Simulation summary

We ran PBEsol on bismite (Bi2O3) and found that its atomic volume is 16 Å³/atom. In experiments on it, the volume is 16.51 Å³/atom (diffraction).
We ran HSE06 on orthorhombic YAcSe3 (Cmcm) and found that its calculated energy gap is 1.4 eV.
When tetragonal Li7TlAg32F40 (P4) is calculated with r2SCAN, the atomic volume is 13 Å³/atom.
When orthorhombic Na2CuVS4 (Fddd) is calculated with r²SCAN+rVV10, the volumetric mass density is 2.88 g/cc, the E_compound − E_competing phases is 32 meV/atom and the crystal binding energy relative to isolated atoms is 3.98 eV per atom.
When tetragonal AgHg2GaTe4 (I-42m) is calculated with HSE06+D3, the formation energy per atom is -0.2 eV per atom.
We ran r²SCAN+rVV10 on the (0001) surface of BaSrAs (R-3m) and found that its surface energy γ is 0.3 J m-2.
We ran G₀W₀@r²SCAN (with r²SCAN's spin-orbit coupling added) on tetragonal NaHg2InS4 (I-42m) and found that its calculated direct QP gap (G₀W₀+SOC) is 1.76 eV and its calculated minimum direct gap minus fundamental gap from G0W0 with spin-orbit coupling is 0.00 eV.
When orthorhombic MgCrVO4 (Imma) is calculated with HSE06, the calculated energy gap is 2.7 eV.
We ran r2SCAN on a (0001) slab of hexagonal PrPtSb (P63mc) and found that its surface energy γ is 1.2 J m-2.
When triclinic NiCo3As4HTe4 (P1) (no spin) is calculated with r2SCAN, the atomic volume is 17 Å³/atom.
When cubic TaCoZn2 (F-43m) is calculated with r2SCAN, the largest local moment is 0.92 Bohr magnetons, the μ0M is 0.00 T, the unsigned degree of spin polarisation at EF is 0.00 % and the energy of the lowest non-ferromagnetic order relative to the ferromagnetic state is -36.9 meV per magnetic atom.
We ran HSE06 on BaBe3O4 (P-62c) and found that its calculated lowest direct bandgap is 5.97 eV.